First-principles data

Compound	Symmetry	Case	Method	Remark	Result	expt.
CoNi₃Si₄	R3	+1% biaxial strain in the (0001) plane	DFT (LDA)	-	computed band gap E_g 0.00 eV	-
rosiaite-type NiSb₂O₆	-	-	HSE03	-	maximum site-projected spin moment 1.770 μB	NiSb2O6 (P42/mnm): ordered moment 1.6 μB (for Ni, 1.5 K, neutron powder diffraction)
ordered CuCl₀.₅Br₀.₅	R3̄m	-	DFT-PBEsol	-	elastic stiffness c33 72.71 GPa; elastic stiffness c44 17.95 GPa; Voigt-Reuss-Hill Poisson ratio ν_VRH 0.413; isotropic aggregate V_P 3.768 km/s; isotropic aggregate V_S 1.450 km/s; Debye temperature from elastic wave velocities 189.8 K	-
CsGeI2Br	Pmmm	-	PET-OMAD-S (machine-learned potential)	-	volume 37.3 Å3/atom	-
Mo4SSeTe6	-	sheet, -3% biaxial strain in its plane	DFT-r2SCAN	doubtful	work function Φ 4.70 eV	-
HgZnSSe	R3m	-	MACE-MPA-0 (machine-learned potential)	-	incompressibility 52 GPa	-
beta-LiAl	Fd3̄m	+1.5% biaxial strain in the (001) plane	DFT-PBE	-	mean density of states in a window of roughly ±0.2 eV centred on E_F 0.179 states/eV per atom; mean Fermi velocity ⟨v_F⟩ 5.690 10⁵ m/s; strain energy per atom 1.410 meV per atom; average in-plane normal stress (+ tensile, − compressive) 0.962 GPa	-
SrLaMn4O7	P21	-	DFT-r2SCAN	-	maximum site-projected spin moment 4.340 μB	-
Sn7Si9	R3m	-4.5% biaxial strain in the (0001) plane, other dimensions held	DFT-PBEsol	-	strain energy per atom 51.83 meV per atom; average in-plane normal stress (+ tensile, − compressive) -7.761 GPa	-
diamond cubic Sn	-	-	r2SCAN+rVV10	-	volume 34.9 Å3/atom	volume 34.19 Å³/atom (diffraction)
Cu₂BiSb	P6̄m2	-	DFT-PBE	-	volume 20.8 Å3/atom	-
LuGa₂AlO₆	R3	-	optB88-vdW	-	volume 10.8 Å3/atom	-